- CoPtSe₄ (P2/m): optPBE-vdW volume per atom 20 Å^3/atom
- Co₈Si (I4/mmm): SevenNet-0 (machine-learned potential) volume per atom 11 Å^3/atom
- Co₃IrNi₂ (P3m1): PBEsol volume per atom 11 Å^3/atom
- Hf5ZrC2P2 (Amm2): r²SCAN volume per atom 16 Å^3/atom
- Al₃Ca₃Ge₂Pd (P6̄2m): PBEsol volume per atom 20 Å^3/atom
- Al₂GaV₅ (I4/mmm): PBEsol volume per atom 14 Å^3/atom
- SrZrAs2O8 (C2/m): HSE06 volume per atom 15 Å^3/atom
- Rb2ScAgF6 (R-3): BEEF-vdW volume per atom 19 Å^3/atom
- O₆ScY₃ (R3̄): SevenNet-0 (machine-learned potential) volume per atom 14 Å^3/atom
- ordered Zn₀.₅Hg₀.₅S₀.₂₅Se₀.₇₅ (Cm): HISS volume per atom 25 Å^3/atom
- GaNiSc (Imma): r²SCAN volume per atom 15 Å^3/atom
- AsInK (P1̄): r2SCAN+D3(BJ) volume per atom 30 Å^3/atom
- BiGaO₃ (P2₁/c): HSE06 volume per atom 15 Å^3/atom
- ordered Cd₀.₆Hg₀.₄Se (R3m): HSE06 volume per atom 29 Å^3/atom
- NiAlO4 (Pmmm): PBEsol volume per atom 9 Å^3/atom
- Hf₃Pd₄Si₄W (Pm): r²SCAN volume per atom 16 Å^3/atom
- ordered Cd₀.₈Hg₀.₂O (C2/m): r²SCAN volume per atom 13 Å^3/atom
- Co₄Ge₄V₃W (Pm): r2SCAN+rVV10 volume per atom 13 Å^3/atom
- NiPdPt₂Zr₄ (Pm): PBEsol volume per atom 18 Å^3/atom
- IrNi₂Sc₄ (R3̄m): SevenNet-l3i5 (machine-learned potential) volume per atom 18 Å^3/atom
- Br₂Cl₄Cs₂Te (I4/mmm): PET-MAD-S 1.6 (machine-learned potential) volume per atom 34 Å^3/atom
- GaInLa₃Ni₄ (Cm): PET-OMat-S (machine-learned potential) volume per atom 21 Å^3/atom
- ordered Ba₀.₅Sr₀.₅SnN₂ (I4̄): AM05 volume per atom 18 Å^3/atom
- CaCu₂O₃ (Pmmn): PBEsol volume per atom 12 Å^3/atom
- HgO₃Si (R3̄c): TM volume per atom 10 Å^3/atom
- ordered Cd₀.₂Zn₀.₈Se₀.₄Te₀.₆ (Cm): PBEsol volume per atom 27 Å^3/atom
- PbSn₃Te₄ (Cmmm): LDA volume per atom 31 Å^3/atom
- Au₂Nb₅Zr (P4̄m2): MACE-MPA-0 (machine-learned potential) volume per atom 18 Å^3/atom
- L12 NbRh₃: SevenNet-l3i5 (machine-learned potential) volume per atom 15 Å^3/atom [measured: volume 14.34 Å³/atom (diffraction)]
- NbMn2 (P63/mmc): SevenNet-l3i5 (machine-learned potential) volume per atom 13 Å^3/atom
- Ag₃Cu (P6₃/mmc): r²SCAN volume per atom 16 Å^3/atom
- InAl2Ga2Sb5 (Imm2): MACE-MPA-0+D3(BJ) (machine-learned potential) volume per atom 30 Å^3/atom